DFT results

| compound | space group | case | theory | remark | ΔHf [eV/atom] | measured |
|---|---|---|---|---|---|---|
| rock-salt NbC | - | - | HSE | - | -0.7 | formation enthalpy = -141 kJ/mol |
| δ-YH2 | Fm-3m | - | r²SCAN | - | -0.8 | formation enthalpy = -54 kcal/mol (298.15 K) |
| B2 ScAl | Pm-3m | - | r²SCAN+D4 | - | -0.5 | - |
| Ho2Ba3P4S16 | Pbcn | - | revPBE+D3 | - | -1.3 | - |
| alpha-MnS | - | - | r²SCAN+D3 | D3 may have made this false | -1.2 | formation enthalpy = -213.8 kJ/mol (alabandite, 298.15 K) |
| half-Heusler FeNbSb | - | - | GGA-PBEsol | - | -0.4 | - |
| monoclinic ZnAs2 | - | - | HSEsol | - | -0.2 | formation enthalpy = -7.6 kcal/mol, or -0.11 eV/atom (298 K) |
| C15 LaRu2 | Fd-3m | - | BEEF-vdW, with its ensemble's spread | - | -0.1 | - |
| NiLu | Pnma | - | OFR2 | - | -0.5 | formation enthalpy = -95 kJ/mol, or -0.49 eV per atom (give or take 0.023, by high-temperature direct synthesis calorimetry) |
| LaNi | Cmcm | - | rVV10 | - | -0.3 | formation enthalpy = -49.6 kJ/mol (298 K, high temperature calorimetry) |
| orthorhombic FeLaO3 | Pnma | - | vdW-DF-cx | - | -2.6 | formation enthalpy = -1374 kJ/mol (298 K) |
| 1:2 ordered perovskite Nb2MgBa3O9 | - | - | GGA-PBEsol | - | -3.0 | - |
| tetragonal spinel LiZnNbO4 | P4322 | - | r²SCAN0 | - | -2.5 | - |
| alpha-BeCl2 | Ibam | - | r²SCAN | - | -1.6 | formation enthalpy = -494 kJ/mol (SiS2 type) |
| NbBr5 | P-1 | - | GGA-PBEsol | - | -0.9 | NbBr5 (phase not stated): formation enthalpy = -133.9 kcal/mol |
| NaCl-type BaSe | - | - | LDA | - | -2.1 | formation enthalpy = -364 kJ/mol (cubic) |
| Heusler InTiPd2 | - | - | rVV10 | - | -0.5 | - |
| zircon-type YAsO4 | - | - | r²SCAN | - | -2.6 | - |
| ThSi | Pnma | - | GGA-PBE | - | -0.7 | formation enthalpy = -128 kJ/mol, or -0.6633 eV/atom (orthorhombic, 298 K) |
| rock-salt AgCl | Fm-3m | - | rev-vdW-DF2 | - | -0.5 | formation enthalpy = -127.07 kJ/mol (298.15 K) |
| CdCs2Ge3Se8 | P2_12_12_1 | - | GGA-PBE | - | -0.7 | - |
| YTe3 | Cmcm | - | B3LYP | it relaxed far from the starting structure | -1.0 | - |
| Cr2SiO4 | Fddd | - | r²SCANh | - | -2.5 | - |
| SrGe2 | P-3m1 | - | r²SCAN+D3 | - | -0.6 | - |
| auricupride (AuCu3) | - | - | BLYP | - | 0.0 | formation enthalpy = -28.45 kJ/mol (quoted from Orr) |
| antifluorite Na2Te | - | geometry optimized at the r²SCAN+rVV10 level | RPA | - | -1.2 | formation enthalpy = -84 kcal/mol (298 K) |
| 1T-TiS2 | P-3m1 | - | r²SCAN | - | -1.5 | formation enthalpy = -407.1 kJ/mol (298 K) |
| NaB3O5 | P2_1/c | - | HSEsol | - | -2.5 | formation enthalpy = -2299.1 kJ/mol, or -2.6476 eV/atom (monoclinic, 298 K) |
| Al6BeO10 | P2_1/c | - | LDA | - | -3.4 | Al6BeO10 (phase not stated): formation enthalpy = -1344.9 kcal/mol (298 K) |
| TaPbSe2 | P-6m2 | - | r²SCAN | - | -0.8 | - |
| orthorhombic CrB | - | - | GGA-PBEsol | - | -0.6 | formation enthalpy = -78.9 kJ/mol (orthorhombic, 298 K) |
| BiAgP2Se6 | R-3 | - | RPBE | it relaxed far from the starting structure | -0.2 | - |